Simulation summary

The (101̄0) facet of trigonal Pb₃S₂Se (space group #164) (11.0 Å slab) was studied in HSE03, where its calculated minimum direct energy gap equals 1.163 eV.
The (112̄0) facet of rhombohedral Mg₃ZnO₄ (space group #166) (7.5 Å slab) was studied in HSEsol, where its calculated minimum direct energy gap equals 2.810 eV.
As measured, Ag2Se (P212121) has a band gap of 0.2 eV (polycrystal). orthorhombic Ag₂Se (silver selenide) (space group #63) was studied in PBEsol, where its calculated minimum direct energy gap equals 0.436 eV.
A sheet of Sn3GeSSe7 (space group Pm) (2 layers) was studied in PBE+D3(BJ), where its calculated minimum direct energy gap equals 0.430 eV.
Within PBEsol, the (112̄0) facet of rhombohedral CaMgS₂ (space group #166) (7.7 Å slab) is found to have a calculated minimum direct energy gap of 2.300 eV.
Within r²SCAN, orthorhombic Ga₂AlPAs₂ (space group #44) is found to have a calculated minimum direct energy gap of 1.907 eV.
Within HSE06, tetragonal CdBe₄Se₅ (space group #119) is found to have a calculated minimum direct energy gap of 3.274 eV.
Within HSE03, monoclinic ScNbP₂Br₂ (space group #6) is found to have a calculated minimum direct energy gap of 1.306 eV.
In experiments on bulk PbTe (rocksalt, Fm-3m), the smallest direct gap is 0.32 eV (300 K). Within PBE, the (110) surface of rock-salt PbTe (space group Fm-3m) (11.5 Å film) is found to have a calculated minimum direct energy gap of 0.446 eV.
A (010)-oriented film of Cd₂SnO₄ (cadmium stannate) (≈10 Å thick, Cd → Ge substitution at the outermost Cd sites) was studied in AM05, where its calculated minimum direct energy gap equals 2.132 eV.
Within PBEsol, the (010) facet of orthorhombic Al₃P₂As (space group #44) (17.6 Å slab) is found to have a calculated minimum direct energy gap of 1.466 eV.
The (010) facet of orthorhombic SiGe₃ (space group #44) (H-terminated 6.5 Å slab) was studied in HSE06, where its calculated minimum direct energy gap equals 1.580 eV.
Experimentally, GaAs0.2Sb0.8 (alloy, F-43m) has a band gap of 0.68 eV (polycrystal, 300 K, optical). tetragonal Ga₅AsSb₄ (space group #82) was studied in HSE06@PBE, where its calculated minimum direct energy gap equals 0.762 eV.
A sheet of 3R-MoSSe (space group R3m) (2 layers) was studied in PBE+D3(BJ), where its calculated minimum direct energy gap equals 0.950 eV.
Within HSE06@PBE, a freestanding sheet of monoclinic AlB₃N₂P₂ (space group #8) (layer count 1) is found to have a calculated minimum direct energy gap of 3.276 eV.
Experimentally, GaAlO3 (alloy, R-3c) has a band gap of 6.45 eV (film, XPS energy-loss onset). Within HSE06@PBE, rhombohedral GaAlO₃ (space group #160) is found to have a calculated minimum direct energy gap of 4.684 eV.